Calculated properties

| compound | space group | system | theory | remark | result | expt. |
|---|---|---|---|---|---|---|
| Ag2GeS3 | Cmc21 | - | HSE06 | - | ΔH_f -0.3 eV per atom | formation enthalpy -198 kJ/mol (298 K, EMF) |
| CoS2 (cobalt disulfide) | Pa-3 | - | revPBE+D3 | - | magnetic moment 0.3 μB/atom | saturation moment per atom 0.28 μB (pyrite) |
| α-stannous oxide | P4/nmm | - | vdW-DF3-opt2 | - | ΔH_f -1.4 eV per atom | formation enthalpy -280.71 kJ/mol (romarchite) |
| B2 CdTm | - | - | optB86b-vdW | - | longitudinal elastic wave velocity 3.34 km s⁻¹; shear-wave speed 1.76 km s⁻¹; Debye temperature T_D 197 K | - |
| rhombohedral CsGeBr3 | R3m | on the r2SCAN+rVV10 structure | G₀W₀@PBE | - | computed band gap 2.0 eV | - |
| B1 calcia | - | - | PBE+D3 | without LO-TO splitting | highest optical phonon frequency at Γ 276 cm⁻¹ | highest zone-centre phonon 311 cm⁻¹ |
| Ca2CuO3 (dicalcium cuprate) | Immm | - | r²SCANh | - | Debye temperature T_D 590 K | Debye temperature 513 K (polycrystal, calorimetric, heat capacity fit) |
| pyrochlore Re2Cd2O7 | - | - | r²SCAN0 | - | unit cell dimension a 10.157 Å | a = 10.219 Å (cubic pyrochlore, X-ray diffraction) |
| karelianite (vanadium trioxide) | - | - | r2SCAN | - | ΔH_f -2.7 eV per atom | formation enthalpy -1218.8 kJ/mol (hexagonal, 298 K) |
| Nd3Ni13B2 (neodymium nickel boride) | P6/mmm | - | vdW-DF2 | 4f moments left out | magnetic moment 0.1 μB/atom | Nd3Ni13B2 (phase not stated): saturation moment per atom 0.381 μB (4.2 K, at 9 T) |
| alpha-yttrium | - | - | PBE | - | unit cell dimension a 3.657 Å; length of lattice vector c 5.676 Å | a = 3.66 Å (hcp, 298 K) |
| Heusler MnRh2Ge | Fm-3m | - | optB86b-vdW | - | spin magnetic moment of Rh 0.00 Bohr magnetons; spin magnetic moment of Mn 3.50 Bohr magnetons | - |
| ferroselite (iron diselenide) | - | - | OFR2 | - | unit cell dimension a 4.758 Å; unit-cell edge length b 5.723 Å; length of lattice vector c 3.560 Å | a = 4.804, b = 5.784, c = 3.586 Å (diffraction, on the paper's own axes) |
| Rh-Sn compound RhSn2 | I4/mcm | - | RPBE | - | cell volume per atom 21 Å3/atom | volume 19.37 Å³/atom (diffraction) |
| orthorhombic antimony(III) selenide | Pnma | cell and ions relaxed in r2SCAN+rVV10 | TASK | - | computed E_g^dir 1.64 eV | smallest direct gap 1.17 eV (orthorhombic, 298 K) |
| Ni-Nb-Al compound Ni2NbAl | Fm-3m | - | r²SCAN-L | - | ΔH_f -0.4 eV per atom | - |
| La2ZrS5 (lanthanum zirconium sulfide) | Pnma | - | B3LYP | - | computed E_g^dir 2.41 eV | - |
| PrAs | Fm-3m | - | optB86b-vdW | - | cell volume per atom 28 Å3/atom | volume 26.96 Å³/atom (diffraction) |
| Bi2Ge3O9 | P63/m | - | HSE06+D3 | - | isotropic modulus of rigidity 36.4 GPa; isotropic modulus of elasticity E 88.9 GPa; isotropic Poisson's ratio 0.220; elastic tensor component C11 115 GPa; elastic tensor component C12 17.5 GPa; elastic tensor component C13 33.1 GPa | - |
| Eu3In2P4 (europium indium phosphide) | Pnnm | - | rev-vdW-DF2 | - | cell volume per atom 24 Å3/atom | volume 25.59 Å³/atom (90 K, diffraction) |
| DyVO4 | I41/amd | on the r2SCAN structure | LC-ωPBE | 4f levels left out | computed E_g^dir 9.96 eV | band gap 3.72 eV (powder, diffuse reflectance) |
| Ca2Fe2O5 (dicalcium ferrite) | Pnma | - | LDA | - | cell volume per atom 11 Å3/atom | volume 12.40 Å³/atom (diffraction) |
| UB4 (uranium tetraboride) | P4/mbm | - | r2SCAN | - | unit cell dimension a 7.091 Å; length of lattice vector c 4.006 Å | a = 7.075, c = 3.979 Å (UB4 type, X-ray diffraction) |
| cubic rubidium tetrahydroborate | F-43m | - | MS2 | - | elastic tensor component C33 32.0 GPa; elastic tensor component C44 6.0 GPa; elastic tensor component C66 6.0 GPa | - |
| rock-salt palladium hydride | - | - | HSE06+D3 | - | ΔH_f -0.2 eV per atom | - |
| rock-salt indium monotelluride | - | - | optB86b-vdW | the same as its TO mode, since it is a metal in this method | longitudinal optical phonon frequency at the Γ point 86.7 cm⁻¹ | - |
| KSb5S8 | Pc | on the r2SCAN+rVV10 structure | CAM-B3LYP | - | computed E_g^dir 4.77 eV | optical gap 1.82 eV (crystalline) |
| MnSn2 (manganese distannide) | I4/mcm | - | BLYP | - | unit cell dimension a 6.880 Å; length of lattice vector c 5.676 Å | a = 6.65, c = 5.43 Å (CuAl2 type (C16)) |
| helvite (Mn4Be3Si3O12S) | - | - | r²SCAN0 | - | spin magnetic moment of Mn 4.15 Bohr magnetons | - |
| cubic scandium trifluoride | - | - | revPBE+D3 | - | unit cell dimension a 4.068 Å | a = 4.016 Å (single crystal, 300 K, synchrotron X-ray diffraction) |
| L12 FePd3 | Pm-3m | - | LDA | - | ΔH_f 0.0 eV per atom | formation enthalpy -63.99 kJ/mol (high-temperature direct synthesis calorimetry) |
| zinc-blende CdTe | F-43m | - | r²SCAN, corrected for spin-orbit coupling | - | ΔH_f -0.6 eV per atom | formation enthalpy -24.33 kcal/mol, or -0.5275 eV/atom (ZnS type, 298 K) |